Simulation summary

According to r²SCAN+rVV10, spinel zinc chromite has an energy of formation of -2.32 eV per atom. In the lab, it shows a formation enthalpy of -1548.1 kJ/mol (298 K).

At the HSE06 with spin-orbit coupling level, Sn2ZnNa2S6 (space group No. 43) (at the r2SCAN+rVV10 geometry) shows a theoretical band gap of 2.82 eV. In experiments on Sn2ZnNa2S6 (Fdd2), the band gap is 2.71 eV (orthorhombic).

At the BLYP level, mercurous sulfate (space group No. 13) shows a volume of 19.6 Å³ per atom. In experiments on it, the volume is 16.59 Å³/atom (295 K, diffraction).

At the SCAN level, hexagonal lanthanum bromide (space group No. 176) shows a lattice constant a of 8.041 Å and a lattice constant c of 4.510 Å. Experimentally, LaBr3 (P63/m) has a = 7.965, c = 4.512 Å.

At the PBE+D3 level, full-Heusler Pd2LiGe shows a volume of 13.4 Å³ per atom.

According to r²SCAN+D4, pyrophanite (MnTiO3) (space group R-3) (remark: in its own antiferromagnetic order) has a net moment of 0.00 μB per atom.

According to vdW-DF2, Bi2Ca (space group No. 63) has a lattice constant a of 4.851 Å, a lattice constant b of 18.024 Å and a lattice constant c of 4.754 Å. When it is measured, a = 4.721, c = 4.619 Å (ZrSi2-type orthorhombic, 273 K, Cmcm setting, powder X-ray diffraction, on the paper's own axes).

At the MS2 level, ZnHoCsTe3 (space group No. 63) shows a volume of 35.9 Å³ per atom. Measurements on ZnHoCsTe3 (Cmcm) find a volume of 35.31 Å³/atom (153 K, diffraction).

At the DD-RSH-CAM with spin-orbit coupling level, Pb4V2O21Se6 (space group No. 43) (HSE06-optimized structure) shows a theoretical least direct gap of 5.22 eV.

At the PBE+U level, Ag2MoO4 (space group Fd-3m) (remark: the highest of several) shows a LO phonon at Γ of 829 cm⁻¹.

At the r²SCAN0 level, EuCdGeSe4 (space group Ama2) (on the r2SCAN+rVV10 structure) shows a theoretical band gap of 2.54 eV. Experimentally, it has a band gap of 2.25 eV (orthorhombic).

According to PBE, alpha-copper(I) thiocyanate has an energy of formation of 0.18 eV per atom.